DFT results

- monoclinic Mg2CdTe3 [Cc]: HSE calculated band gap 2.65 eV
- hexagonal BaO [P6_3/mmc]: r²SCAN+rVV10 bulk modulus 63 GPa; vs experimental value: BaO (6-coordinated, Fm-3m): bulk modulus = 66.2 GPa
- Fe2O(BO3) warwickite [P2_1/c]: r²SCAN+U largest atomic moment 3.95 μB, magnetisation 0.00 T, lead of parallel spins over the best other order -45 meV per magnetic atom
- MgGa2S4 [I-4]: r²SCAN+rVV10 volume 21.8 Å³ per atom; vs experimental value: MgGa2S4 (C2/c): volume = 20.81 Å³/atom (diffraction)